{"compound": "Ca3CTe", "space_group": "Pm-3m", "method": "hybrid DFT (HSE06)", "heat of formation [eV/atom]": -0.6}
{"compound": "Ruddlesden-Popper Sr2SnO4", "space_group": "I4/mmm", "method": "DFT (r2SCAN)", "heat of formation [eV/atom]": -2.6}
{"compound": "BaAuSn3", "space_group": "P4/nmm", "method": "DFT (r2SCAN)", "heat of formation [eV/atom]": -0.5}
{"compound": "BaZn2", "space_group": "Fd-3m", "method": "r²SCAN+rVV10", "heat of formation [eV/atom]": -0.1}
{"compound": "Li4Ti11B6O12", "space_group": "C2/m", "method": "DFT (r2SCAN)", "heat of formation [eV/atom]": -2.4}
{"compound": "Mg3In2N4", "space_group": "C2", "method": "DFT (r2SCAN)", "heat of formation [eV/atom]": -0.4}
{"compound": "LiGeP", "space_group": "P63mc", "method": "DFT (r2SCAN)", "heat of formation [eV/atom]": -0.4}
{"compound": "ZrNi4P2", "space_group": "P42/mnm", "method": "DFT (r2SCAN)", "heat of formation [eV/atom]": -0.8}
{"compound": "LiRh2Sn", "space_group": "F-43m", "method": "DFT (r2SCAN)", "heat of formation [eV/atom]": -0.3}
{"compound": "L12 ThRh3", "method": "DFT (PBEsol)", "heat of formation [eV/atom]": -0.7, "measured": "formation enthalpy -241 kJ/mol, or -0.625 eV/atom (high-temperature direct synthesis calorimetry)"}
{"compound": "TiAl2Si", "space_group": "I-4m2", "method": "DFT (r2SCAN)", "heat of formation [eV/atom]": -0.4}
{"compound": "LiZn2BS4", "space_group": "Pmn21", "method": "DFT (r2SCAN)", "heat of formation [eV/atom]": -0.9}
{"compound": "ScRu3C", "space_group": "Pm-3m", "method": "DFT (PBEsol)", "heat of formation [eV/atom]": -0.3}
{"compound": "Zr3TcH8", "space_group": "Pm-3m", "method": "DFT (r2SCAN)", "heat of formation [eV/atom]": -0.4}
{"compound": "Hg2UO4", "space_group": "P2/m", "method": "r²SCAN+D4", "heat of formation [eV/atom]": -2.0}
{"compound": "NbFe2B4", "space_group": "Immm", "method": "DFT (r2SCAN)", "heat of formation [eV/atom]": -0.5}